TiMo (Cmmm), (010) surface, 13.8 Å film by GGA-PBEsol => work function Φ 4.76 eV
C14 HfAl2 (10-10), d_slab = 4.5 Å by GGA-PBE => work function Φ 3.56 eV
Cs2GeI6 (Fm-3m), (111) surface, 19.6 Å film by GGA-PBE => work function Φ 5.42 eV
Co4HfZrSi4 (010) (C2/m), d_slab = 7.5 Å by GGA-PBE => work function Φ 4.54 eV
L11 NiCu (11-20) (R-3m), d_slab = 7.5 Å by GGA-PBE => work function Φ 4.41 eV
TiAl2 (Cmmm), (100) surface, 11.8 Å film by GGA-PBEsol => work function Φ 4.24 eV
PdSe2 (001) (Pa-3), d_slab = 15.8 Å by GGA-PBEsol => work function Φ 4.89 eV; vs expt.: PdSe2 (puckered pentagonal layered, Pbca): work function 4.88 eV (film, 20 layers, Kelvin probe force microscopy)
CsCl-type CoAl (110), d_slab = 10.0 Å by GGA-PBEsol => work function Φ 4.96 eV
ZrTiN2 (P4/mmm), (110) surface, 8.9 Å film by r²SCAN => work function Φ 2.24 eV
tetragonal WSi2 (001), d_slab = 11.7 Å by AM05 => work function Φ 4.43 eV; vs expt.: WSi2 (I4/mmm): work function 4.7 eV (300 K)
YFe2Si2 (100) (I4/mmm), d_slab = 7.8 Å by GGA-PBE (remark: doubtful) => work function Φ 4.36 eV
InZrCN, film, in (110) orientation,, ≈9-Å-thick layer with the outermost In substituted by Tl, indices in the ordered crystal's lattice basis by GGA-PBEsol => work function Φ 3.34 eV
Rb2OsBr6 (111) (Fm-3m), d_slab = 11.9 Å by GGA-PBEsol => work function Φ 5.02 eV
hcp La (10-10), d_slab = 15.9 Å by revPBE+D3(BJ) (remark: doubtful: the k-mesh, or the interpolation on it, may be too coarse) => work function Φ 2.80 eV; vs expt.: La (A3 (hexagonal), P63/mmc): work function 3.3 eV (thermionic emission)
NiPt (R-3m), (10-10) surface, 5.4 Å film by LDA => work function Φ 5.54 eV
TiTaSi2 (11-20) (P-6m2), d_slab = 7.3 Å by GGA-PBEsol => work function Φ 3.60 eV
Nb2C (10-10) (P-3m1), d_slab = 13.6 Å by GGA-PBE => work function Φ 3.25 eV
FeB-type HfSi (Pnma), (001) surface, 13.0 Å film by PW91 => work function Φ 4.08 eV
FeB-type TiSi (Pnma), (100) surface, 6.5 Å film by GGA-PBE => work function Φ 2.98 eV
WMo2 (010) (Fmmm), d_slab = 4.4 Å by r²SCAN => work function Φ 4.48 eV
fcc Ca (Fm-3m), (110) surface, 17.4 Å film by PBE+D3(BJ) => work function Φ 2.83 eV; vs expt.: Ca (Fm-3m): work function 2.87 eV
HfRh3 (Pm-3m), (111) surface, 4.5 Å film by GGA-PBE => work function Φ 4.56 eV
ZrTe2, 2D form by HSE (remark: doubtful: this k-mesh is coarse for a metal) => work function Φ 4.71 eV
1T-TiSSe (P3m1), 2D form, 5-layer-thick film by GGA-PBEsol => work function Φ 5.56 eV
Sc2In3AlN6, film, in (010) orientation,, ≈10-Å-thick layer with the outermost N substituted by P, indices in the ordered crystal's lattice basis by HSE03 (remark: doubtful) => work function Φ 4.55 eV
TaMoGe2Si2, film, in (100) orientation,, ≈8-Å-thick layer with the outermost Ge substituted by Pd, indices in the ordered crystal's lattice basis by GGA-PBEsol => work function Φ 4.53 eV
MnGe (001) (P2_13), d_slab = 7.0 Å by GGA-PBEsol => work function Φ 4.44 eV
LaY2 (11-20) (P-6m2), d_slab = 7.2 Å by GGA-PBEsol => work function Φ 2.94 eV
Si3C (R3m), (11-20) surface, 6.6 Å film by r²SCAN => work function Φ 4.89 eV
Ce2BiO2 (101) (I4/mmm), d_slab = 3.8 Å by GGA-PBEsol => work function Φ 2.41 eV
tetrataenite (NiFe), (110) surface plane, d_slab = 3.5 Å by r²SCAN => work function Φ 4.58 eV
VS2 (P-3m1), 2D form, 3-layer-thick film by LDA => work function Φ 5.79 eV